| crystal | space group | system | method | remark | result | lab value |
|---|---|---|---|---|---|---|
| tetragonal As1 Br1 Ni2 | P-4m2 | +3.6% uniaxial strain along [100] | r2SCAN | - | energy relative to the unstrained cell 6.279 meV/atom; uniaxial stress, positive in tension 3.019 GPa | - |
| monoclinic ordered Ta0.25Nb0.75N | C2/m | - | PBE | - | density of states within about 0.2 eV of the Fermi level 0.386 states/eV per atom | - |
| Janus SnSSe | P3m1 | +0.75% biaxial strain in the (0001) plane | MS2 | doubtful | hole mass (harmonic mean over directions) 0.683 m_e | - |
| cubic Hf1 Pt1 Si1 | F-43m | - | r2SCAN | - | bulk modulus 172 GPa | - |
| rhombohedral Al1 Ga1 O3 | R3c | -1% biaxial strain in the (0001) plane | PBE | - | hole mass (harmonic mean over directions) 1.465 m_e | - |
| rhombohedral Bi1 Ga1 Pd3 S2 | R-3m | +3% biaxial strain in the (10-10) plane, other dimensions held | PBE | - | mean distance to the nearest neighbour 2.541 Å; shortest distance from Bi to its first shell of neighbours 2.987 Å; longest distance from Bi to its first shell of neighbours 3.008 Å | - |
| Y5Si3 | P63/mcm | -1.5% uniaxial strain along [0001], other dimensions held | PBEsol | - | density of states within about 0.4 eV of the Fermi level 0.689 states/eV per atom; energy relative to the unstrained cell 2.241 meV/atom; uniaxial stress, positive in tension -1.998 GPa | - |
| cubic germanium(II) sulfide | Fm-3m | - | rev-vdW-DF2 | - | volume 19.8 Å³ per atom | GeS (Pnma): volume = 20.48 Å³/atom (diffraction) |
| tetragonal Bi2 Te1 | P4/nmm | - | LDA | - | density of states within about 0.2 eV of the Fermi level 0.604 states/eV per atom | - |
| rhombohedral Ni2 O6 Pt1 Te1 | R3 | - | PBE | doubtful | hole mass (harmonic mean over directions) 2.303 m_e | - |
| rhombohedral Li1 Lu1 O2 | R-3m | - | LDA | - | volume 11.0 Å³ per atom | - |
| orthorhombic ordered Mo0.75W0.25S2 | Imm2 | +1.5% biaxial strain in the (010) plane | HSEsol | - | calculated band gap 1.20 eV | - |
| monoclinic Al5 Co1 Cu1 | Cm | +1% biaxial strain in the (010) plane | EAM (force field) | - | volume 15.3 Å³ per atom | - |
| scheelite hafnium germanate | - | +2.25% shear strain between [100] and [001] | HSE06@PBE | - | calculated band gap 6.25 eV | - |
| monoclinic Br2 Cl1 Ge3 I6 Rb3 | Cm | - | PBEsol | - | volume 36.8 Å³ per atom | - |
| orthorhombic ordered PbS0.5Se0.5 | Amm2 | - | LDA | - | volume 25.3 Å³ per atom | - |
| monoclinic C4 Cr1 Ti2 V1 | C2/m | +0.8% biaxial strain in the (100) plane | LDA | - | density of states within about 0.2 eV of the Fermi level 0.493 states/eV per atom | - |
| alpha-Ta5Si3 | I4/mcm | -1% biaxial strain in the (110) plane | r2SCAN | - | volume 15.6 Å³ per atom | unstrained Ta5Si3 (I4/mcm): volume = 15.76 Å³/atom (diffraction) |
| tetragonal O6 Pb1 Sr2 Ta1 | P4/mmm | at 5 GPa | PBEsol | - | volume 14.5 Å³ per atom | - |
| cubic Cr1 F4 In1 | P-43m | - | CHGNet 0.3.0 (machine-learned potential) | - | volume 19.0 Å³ per atom | - |
| monoclinic Al2 As5 B2 In4 Sb3 | Pm | - | r2SCAN | - | volume 25.1 Å³ per atom | - |
| PdNi7Ge4Si4 | Pm | - | PBEsol | - | density of states within about 0.4 eV of the Fermi level 0.315 states/eV per atom | - |
| monoclinic Cd1 Mg1 O8 W2 | P2 | +3.6% uniaxial strain along [001] | HSE06@PBE | - | calculated smallest direct gap 4.845 eV | - |
| monoclinic Ba2 O9 Sr1 Ti3 | Pm | - | r2SCAN+rVV10 | doubtful: it includes the strain energy of another functional's geometry | energy of formation -3.54 eV per atom | - |